Calculated properties

formula  space group  case  method  remark  result  experiment
BaAgSb  P6_3/mmc, hexagonal  Ni at the Ag position (Ni_Ag), substituted fraction x = 1/8  HSE06  -  calculated widest DOS gap near the Fermi level E_F 0.312 eV; calculated gap between the highest occupied and lowest unoccupied levels 0.000 eV  -
CsAlTe2  I4/mcm  Ge substituting for Al, 1 in 8  r2SCANh  -  calculated widest DOS gap near the Fermi level E_F 1.024 eV; calculated gap between the highest occupied and lowest unoccupied levels 0.684 eV; net spin magnetic moment per cell 1 μB; maximum spin magnetic moment on a single atom 0.140 μB  -
ordered In0.25Ga0.5Al0.25Sb  P-42m, tetragonal  neutral interstitial Al (Al_i), cell size N_atoms = 32  r²SCAN  -  calculated widest DOS gap near the Fermi level E_F 0.354 eV; calculated gap between the highest occupied and lowest unoccupied levels 0.000 eV  -
Cs2SeF2Cl4  I4/mmm, tetragonal  O at the Cl position (O_Cl), substituted fraction x = 1/16  HSE06  -  calculated widest DOS gap near the Fermi level E_F 2.383 eV; calculated gap between the highest occupied and lowest unoccupied levels 1.131 eV; net spin magnetic moment per cell 1 μB; maximum spin magnetic moment on a single atom 0.295 μB  -
β-YDS  C2/m, monoclinic  -  r2SCAN+D3(BJ)-ATM  -  calculated widest DOS gap near the Fermi level E_F 5.475 eV; calculated gap between the highest occupied and lowest unoccupied levels 5.475 eV  -
monoclinic lanthanum orthotantalate  -  Y at the La position (Y_La), 25% Y-doped  GW (G₀W₀@r2SCAN)  -  calculated widest DOS gap near the Fermi level E_F 5.210 eV; calculated gap between the highest occupied and lowest unoccupied levels 5.210 eV  -
ordered Ga0.8Al0.2P  R3m, rhombohedral  neutral missing Ga atom (v_Ga) (site 1 of 4), cell size N_atoms = 40  HSE06  doubtful: the moment doesn't fit the electron count, so bands are partly filled on this k-mesh  calculated widest DOS gap near the Fermi level E_F 1.226 eV; calculated gap between the highest occupied and lowest unoccupied levels 0.000 eV; net spin magnetic moment per cell 1.498 μB; maximum spin magnetic moment on a single atom 0.302 μB  -
Sr3Sn2O7  Cmcm, orthorhombic  H at the O position (H_O) (site 1 of 4), substituted fraction x = 1/28  HISS  -  calculated widest DOS gap near the Fermi level E_F 4.032 eV; calculated gap between the highest occupied and lowest unoccupied levels 1.056 eV; net spin magnetic moment per cell 1 μB; maximum spin magnetic moment on a single atom 0.109 μB  -
TlMnAlF6  P312, trigonal  neutral O at an interstitial site (O_i), cell size N_atoms = 27  HSE06  doubtful  calculated widest DOS gap near the Fermi level E_F 1.804 eV; calculated gap between the highest occupied and lowest unoccupied levels 1.804 eV; net spin magnetic moment per cell 13 μB; maximum spin magnetic moment on a single atom 4.650 μB  -
CuAlSeTe  I212121  neutral Cu vacancy, 32-atom cell  HSE06  -  calculated widest DOS gap near the Fermi level E_F 1.920 eV; calculated gap between the highest occupied and lowest unoccupied levels 0.000 eV  -
Rb4MnBr6  R-3c, rhombohedral  neutral missing Rb atom (v_Rb) (8-fold site), cell size N_atoms = 44  HSE06  -  calculated widest DOS gap near the Fermi level E_F 4.188 eV; calculated gap between the highest occupied and lowest unoccupied levels 0.059 eV; net spin magnetic moment per cell 19 μB; maximum spin magnetic moment on a single atom 4.640 μB  -
silver aluminum ditelluride  I-42d, tetragonal  Sn at the Ag position (Sn_Ag), substituted fraction x = 1/8  HSE06  -  calculated widest DOS gap near the Fermi level E_F 0.974 eV; calculated gap between the highest occupied and lowest unoccupied levels 0.000 eV  undoped AgAlTe2 (chalcopyrite, I-42d): band gap = 2.2 eV
rutile tin(IV) oxide  -  Au at the Sn position (Au_Sn), 25% Au-doped  HSE06  doubtful  calculated widest DOS gap near the Fermi level E_F 0.571 eV  undoped SnO2 (rutile, P42/mnm): band gap = 3.5 eV
Ba2ScSbO6  Fm-3m  -  RS-DDH  -  calculated widest DOS gap near the Fermi level E_F 6.004 eV; calculated gap between the highest occupied and lowest unoccupied levels 6.004 eV  band gap = 4.2 eV (powder, diffuse reflectance)
CaH12O6Cl2  P321, trigonal  neutral missing O atom (v_O) (4-fold site), cell size N_atoms = 42  HSE06  -  calculated widest DOS gap near the Fermi level E_F 6.747 eV; calculated gap between the highest occupied and lowest unoccupied levels 6.747 eV  -
CsAuZnSe2  Cmme  Al substituting for Zn, 25% Al  HSE06  -  calculated widest DOS gap near the Fermi level E_F 2.333 eV; calculated gap between the highest occupied and lowest unoccupied levels 0.000 eV  -